AgZnPS4 (Pna21): theory against experiment

### Volume
| source | value | notes |
|---|---|---|
| HSE06 hybrid DFT | 21.35 Å³/atom | calculated |
| r2SCAN meta-GGA | 20.93 Å³/atom | calculated |
| experiment | 20.59 Å³/atom | diffraction |

### Band gap
| source | value | notes |
|---|---|---|
| r2SCAN meta-GGA | 2.64 eV | calculated |
| HSE06 hybrid DFT | 3.40 eV | calculated |
| TASK | 3.23 eV | calculated |
| experiment | 2.76 eV | powder, optical gap |

### Density
| source | value | notes |
|---|---|---|
| HSE06 hybrid DFT | 3.69 g/cm³ | calculated |
| r2SCAN meta-GGA | 3.77 g/cm³ | calculated |
| experiment | 3.829 g/cm³ | orthorhombic, calculated from X-ray cell |